DFT results

## Hf2Se3 (space group P-31c), neutral Hf vacancy (site 2 of 3), 40-atom cell, Hf-rich growth conditions
vdW-DF-C09 results
remark: doubtful: it includes the strain energy of another functional's geometry
E_f: 0.5 eV

## Ti2Nb2C3N (space group R-3m), (11-20) face, thickness t = 4.6 Å
DFT-PBEsol results
surface energy per unit area: 3.5 J m⁻²

## CdIn2SnAsP3 (space group Cm)
DFT-r2SCAN results
average distance between As and its 4 nearest neighbours: 2.630 Å
average distance between P and its 4 nearest neighbours: 2.558 Å

## Y2Co3Ge (space group P6_3/mmc), neutral Co on the Ge site, 36-site supercell, all Δμ = 0 relative to the elemental phases
MACE-MPA-0 (machine-learned potential) results
E_f: 1.4 eV

## NdSBr (space group P2_1/c)
DFT-PBEsol results
cell volume per atom: 27 Å3/atom
experiment: volume = 27.81 Å³/atom (diffraction)

## SrRuP (space group P4/nmm)
DFT-r2SCAN results
DOS near E_F (about ±0.4 eV): 0.492 states/eV per atom

## CeY3S6 (space group P21/m)
PBEsol+SOC results
DOS near E_F (about ±0.4 eV): 0.758 states/eV per atom
maximum local spin moment: 0.754 μ_B
maximum magnitude of the site-projected orbital moment: 0.730 μ_B

## Al2InSi3C3N3 (space group P31m)
DFT-PBEsol results
formation enthalpy: -0.6 eV/atom

## CdIn2O4 (space group I41/amd), W substituting for Cd, 1 in 4
DFT-r2SCAN results
substitution energy E_sub: 3.0 eV

## Hf2S3Se (space group Pm), atomically thin sheet, 4-layer
GAM results
conduction-band effective mass: 0.45 m0

## Cd3PI3 (space group Pm), Si replacing P, site fraction 1/4
DFT-HSE06 results
substitution energy E_sub: 2.3 eV

## KSnBr3 (space group Cmcm), (100) face, thickness t = 8.6 Å
PET-OMAD-S (machine-learned potential) results
surface energy per unit area: 0.2 J m⁻²

## Ti2Co3Si (space group P63/mmc), (10-10) surface, 8.3 Å film
DFT-HSE06 results
DOS near E_F (about ±0.2 eV): 0.652 states/eV per atom

## Ca5NbO6 (space group C2/m)
optB86b-vdW results
DOS near E_F (about ±0.4 eV): 0.504 states/eV per atom

## In2Al2NP3 (space group P3m1), (11-20) face, thickness t = 5.8 Å
DFT-HSE06 results
CBM depth below vacuum: 4.0 eV

## CdHg3S2Te2 (space group Amm2)
DFT-r2SCAN results
cell volume per atom: 31 Å3/atom

## Ti4SiC2 (space group Cmcm)
DFT-r2SCAN results
formation enthalpy: -0.9 eV/atom

## BaSbAs (space group P2_1/m), (010) face, thickness t = 4.3 Å
r2SCAN+SOC results
DOS near E_F (about ±0.2 eV): 1.093 states/eV per atom

## BaPdGa (space group P6_3/mmc)
DFT-r2SCAN results
DOS near E_F (about ±0.4 eV): 0.781 states/eV per atom

## HfGaAl (space group P4/nmm)
r2SCAN+SOC results
remark: doubtful: it includes the strain energy of another functional's geometry
formation enthalpy: -0.5 eV/atom

## GdTe3, Br replacing Te (6-fold site) in a sheet, site fraction 1/24
DFT-r2SCAN results
remark: doubtful
work function: 5.0 eV

## La2RhAs2 (space group P6_3/mmc)
DFT-PBEsol results
bulk modulus: 95 GPa

## Hf4TiN5 (space group I4/m), (001) face, thickness t = 6.7 Å
PET-OMat-S (machine-learned potential) results
surface energy per unit area: 1.1 J m⁻²

## cubic ScN, neutral N interstitial, supercell size: 32 atoms
DFT-r2SCAN results
largest host-atom relaxation distance: 0.603 Å

## HfTa2C2 (space group Immm), (010) face, thickness t = 4.3 Å
DFT-PBEsol results
calculated energy band gap: 0.0 eV

## Li5AuO4 (space group C2/m), P replacing O, site fraction 1/16
optB88-vdW results
remark: doubtful
calculated largest gap near E_F: 0.477 eV

## GdAgCu4 (space group F-43m), Li replacing Cu, site fraction 1/16
optB88-vdW+U results
DOS near E_F (about ±0.4 eV): 0.444 states/eV per atom
spin polarization near E_F: -5.24 %
net spin magnetic moment per cell: 29.15 μ_B
maximum local spin moment: 6.921 μ_B

## Pb6Te3SeBr4 (space group P1)
DFT (LDA) results
conduction-band effective mass: 0.25 m0

## LaCO (space group C2/m), As replacing C, site fraction 1/8
DFT-PBEsol results
cell length a: 7.059 Å
b: 3.973 Å
c: 7.426 Å
average nearest-neighbor distance at the doped site: 1.751 Å
relative change in mean atomic volume: 3.094 %

## InTe (space group I4/mcm), (101) face, thickness t = 5.4 Å
DFT-HSE06 results
E_vac − E_VBM: 4.9 eV

## HfSnS3Te (space group P3m1), Cl replacing S (site 1 of 3), site fraction 1/12
HSE06+D3(BJ) results
DOS near E_F (about ±0.4 eV): 0.316 states/eV per atom

## LaAlGe2 (space group P-3m1)
DFT (LDA) results
cell volume per atom: 22 Å3/atom